Ge₂SiC in R3m / rSCAN / average DOS within approximately ±0.2 eV of the Fermi level: 0.118 states/eV per atom
β-tin nitride in P6₃/m / PBEsol / polycrystalline shear modulus in the Voigt-Reuss-Hill approximation: 31.38 GPa / Young's modulus E in the Hill approximation: 86.29 GPa / elastic modulus C11: 142.8 GPa / elastic modulus C12: 108.9 GPa / elastic modulus C13: 71.42 GPa / elastic modulus C33: 257.8 GPa [measured: Sn3N4 (γ, spinel, Fd-3m): shear modulus 64 GPa (nanoindentation)]
YFeNiSi₂ in I4̄m2, (100) surface, 3.8 Å slab / RPBE (remark: doubtful: it includes the strain energy of another functional's geometry) / specific surface energy: 1.96 J m-2
Ga₃TeSeS, freestanding sheet / rSCAN / E_vac − E_CBM: 3.94 eV
PbSnSSe in R3m, (112̄0) surface, 4.2 Å slab / vdW-DF-cx / theoretical minimum direct band gap: 1.483 eV
Ni₃Sn₃Bi in Cm, (010) surface, 4.1 Å slab / r²SCAN+rVV10 / theoretical E_gap: 0.00 eV
In2GaAlP4 in Pmm2, neutral Ga vacancy, 32-atom cell / PBE (remark: doubtful: the moment doesn't fit the electron count, so bands are partly filled on this k-mesh) / total spin moment per cell: 1.889 Bohr magnetons / largest local spin magnetic moment μ_spin: 0.154 Bohr magnetons
O3-NaTiO₂ in R3̄m, zirconium substitutional on titanium (ZrTi), 1 of 7 replaced / LDA (remark: doubtful) / spin polarization near the Fermi level: 1.52 % / total spin moment per cell: 2.889 Bohr magnetons / largest local spin magnetic moment μ_spin: 0.404 Bohr magnetons
scheelite-type lutetium orthovanadate in I4₁/a / PBEsol / theoretical minimum direct band gap: 2.487 eV [measured: LuVO4 (I41/amd): band gap 3.79 eV (normal-incidence reflectance maximum)]
Li₅Al₄ in P3̄m1, lead substitutional on aluminum (PbAl) (next to 4 Al and 10 Li), 1 of 16 replaced / PBE / average DOS within approximately ±0.4 eV of the Fermi level: 0.172 states/eV per atom
Co₃Cu in Pm3̄m, (111) surface, 8.2 Å slab / MACE-MPA-0 (machine-learned potential) / specific surface energy: 1.84 J m-2
TiN in I4/mmm, Sn substituting for Ti, under +2.25% of biaxial strain in the (001) plane, 1 in 16 / PBE (remark: doubtful) / energy of substitution: 6.16 eV
Li₉Bi₂Sb in Immm / PBEsol / density: 4.650 g cm⁻³ / average distance from each atom to its closest neighbor: 2.834 Å / lattice parameter a: 4.665 Å / unit cell dimension b: 6.589 Å / cell length c: 13.99 Å / average distance between Sb and its 8 nearest neighbours: 2.824 Å
germanium nitride in I4̄3d, carbon substitutional on nitrogen (CN), 1 of 16 replaced / PBE / total spin moment per cell: 1 Bohr magnetons / largest local spin magnetic moment μ_spin: 0.238 Bohr magnetons
chromium triiodide, freestanding sheet / PBEsol / ionisation energy: 5.64 eV
wurtzite ZnS in P63mc, (10-10) surface, 6.6 Å film / optB86b-vdW (remark: doubtful: it includes the strain energy of another functional's geometry) / specific surface energy: 0.58 J m-2
Co₃NiH₄ in Pm3̄m / vdW-DF-cx / net spin moment: 0.42 Bohr magnetons per atom
sodium yttrium sulfide in R3̄m, magnesium substitutional on yttrium (MgY), 1 of 7 replaced / PBE / energy of substitution: 3.91 eV
niobium diselenide in P6₃/mmc, freestanding sheet, N = 2 layers / LDA / average DOS within approximately ±0.2 eV of the Fermi level: 0.749 states/eV per atom
BeNi3Al2, (010) film, about 12 Å thick ({110} on the underlying cubic axes), with Ga for the outermost Al / PBEsol / average DOS within approximately ±0.2 eV of the Fermi level: 0.525 states/eV per atom
BiSbTe3, sheet / WC / theoretical E_gap: 0.73 eV
Ga4As3P in P-43m / PBE0@PBE / theoretical largest spacing between adjacent energy levels near the Fermi level: 2.253 eV / theoretical electronic gap between occupied and empty levels: 2.253 eV [measured: Ga4As3P (alloy, F-43m): band gap 1.72 eV (film, photoluminescence)]
spinel tricobalt tetrasulfide, manganese substitutional on cobalt (MnCo) (6-fold site), x_Mn = 16.7% / r²SCAN (remark: doubtful: the cells may be in different spin or electronic states, so their differences needn't come from the stated change) / average DOS within approximately ±0.4 eV of the Fermi level: 0.384 states/eV per atom / total spin moment per cell: 7.938 Bohr magnetons
Si3CGe2 in P3m1 / LDA / average DOS within approximately ±0.2 eV of the Fermi level: 0.139 states/eV per atom